Sc2RhPd in P4/mmm / WC / D(E) averaged from about 0.2 eV below to about 0.2 eV above E_F: 0.579 states/eV per atom / average Fermi velocity: 5.150 10⁵ m/s
Mn2FePdNi2 (110) in P4mm, 7.7 Å thick / BEEF-vdW / vacuum work function: 4.60 eV
Hf4Ti3CN6 in R3m, S substituting for N (site 2 of 6), 5.56% S / r2SCAN+SOC / D(E) averaged from about 0.4 eV below to about 0.4 eV above E_F: 0.345 states/eV per atom
Li2MgTiO4 (100) in I-4m2, 10.1 Å thick / HSE / E_vac − E_CBM: 3.00 eV
Ni5AlSe2 in I4/mmm / DFT-LDA (remark: doubtful: it includes the strain energy of another functional's geometry) / formation energy from the elements: -0.43 eV atom⁻¹
MgGeN2 in P21/c, (010) surface, 9.8 Å film / HSE / avg. NN distance r_NN: 1.867 angstrom / distance between the top and bottom atomic planes of the slab: 8.220 angstrom / shortest interatomic distance: 1.724 angstrom
Zn3SeTe2 in Cc / r2SCAN+D4 / direction-averaged hole mass m_h (harmonic mean): 0.248 m_0
In2AlNP2 (010) in Imm2, 7.9 Å thick / r2SCAN+D3(BJ) / E_vac − E_CBM: 4.14 eV
ordered HfS1.2Se0.8 in C2/m, freestanding sheet, layer count 2 / optB88-vdW / E_vac − E_CBM: 5.25 eV
BaSnO3 in Imma, Rb replacing Ba, 1/6 substitution / HSE / computed largest energy gap near the Fermi level: 2.500 eV / computed gap between the highest occupied and lowest unoccupied levels: 0.000 eV [experiment: undoped BaSnO3 (perovskite, Pm-3m): band gap 3.1 eV]
Sc5Co in C2/m / MACE-MPA-0 (machine-learned potential) / formation energy from the elements: -0.09 eV atom⁻¹
SrO2 (010) in Immm, 10.9 Å thick / HSE / avg. NN distance r_NN: 1.811 angstrom / distance between the top and bottom atomic planes of the slab: 10.05 angstrom / shortest interatomic distance: 1.469 angstrom
Ga6PSb5 in P3m1, neutral Sb self-interstitial, 36-atom supercell, referenced to the pure elements / vdW-DF2 (remark: doubtful: it includes the strain energy of another functional's geometry) / formation energy: 3.12 eV
Heusler TiFe2Sn in Fm-3m / r²SCAN / average volume per atom: 13.5 Å³/atom [experiment: volume 13.96 Å³/atom (diffraction)]
Ti2Al (10-10) in P63/mmc, 11.7 Å thick / GGA-PBEsol / surface energy σ: 2.43 J m-2
FeCo5Ga6 in Immm, (001) surface, 12.0 Å film / HISS / vacuum work function: 4.73 eV